GeBi2Te4, sheet / PBEsol (remark: doubtful) / electron affinity χ: 5.0 eV
ceria (CeO2) / PET-OMat-S (machine-learned potential) / isotropic shear modulus μ (Hill approximation): 70.93 GPa / Hill Young's modulus E_H: 187.3 GPa / C11: 334.8 GPa / C12: 93.36 GPa / C44: 48.95 GPa; vs experiment: shear modulus = 82.7 GPa (cubic fluorite, ceramic, ultrasonic shear sound speed and XRD density), Young's modulus = 200 GPa (ceramic, 297 K), C11 = 403 GPa (fluorite, single crystal, 298 K), C12 = 105 GPa (fluorite, single crystal, 298 K), C44 = 60 GPa (fluorite, single crystal, 298 K)
ordered GeS0.25Se1.75 (P3m1) / rev-vdW-DF2 / enthalpy of formation: -0.1 eV per atom
VTe2, 2D sheet / PBE (remark: doubtful) / magnetization M: 0.2 Bohr magnetons per atom
ordered Al0.2Ga0.8As (I-4) / PBEsol / enthalpy of formation: -0.3 eV per atom
Zr2CTl (P63/mmc) / PW91 / near-Fermi-level density of states (DOS, window half-width ≈ 0.2 eV): 0.309 states/eV per atom
Lu2Zn17 (R-3m), (0001)-plane biaxial strain: +2.4% / r2SCAN / mean atomic volume: 16 A^3/atom; vs experiment: unstrained Lu2Zn17 (R-3m): volume = 15.85 Å³/atom (diffraction)
ordered Hf0.5Zr0.5 (P-6m2), (0001)-plane biaxial strain: +1.5% / PET-OMat-S (machine-learned potential) / wavenumber of the lowest-lying optical phonon at the Brillouin zone centre (negative if imaginary): 78.53 cm-1
In2NP (P-6m2) / PBE+rVV10L / average Fermi velocity: 2.284 10⁵ m/s
Au2In2SnSb (Pmm2) / MACE-MPA-0 (machine-learned potential) / enthalpy of formation: -0.2 eV per atom
AuCuO2 (R-3m) / PBEsol / enthalpy of formation: -0.1 eV per atom
In6MoO12 (R-3) / HSE06@PBE / calculated direct band gap: 3.736 eV
ordered In0.5Al0.5P (P-4m2) / PBE / calculated bandgap: 1.6 eV; vs experiment: In0.5Al0.5P (alloy, F-43m): smallest direct gap = 2.61 eV (film, 6e+17 carriers per cm³, p-type cladding layer in laser structure, photoreflectance)
simple cubic Sb / r²SCAN+D4 / bulk modulus B_0: 66 GPa; vs experiment: Sb (R-3m): bulk modulus = 38 GPa (adiabatic, ultrasonics)
CaMg4La (F-43m) / PBE+U / near-Fermi-level density of states (DOS, window half-width ≈ 0.2 eV): 0.667 states/eV per atom
Ba3TaTi2O9 (P4/mmm), under uniaxial strain of +3% in the [110] direction, other dimensions fixed / MACE-MPA-0 (machine-learned potential) / ΔE vs. the undeformed cell: 10.67 meV atom⁻¹ / stress along the uniaxial loading direction (positive for tension): 8.125 GPa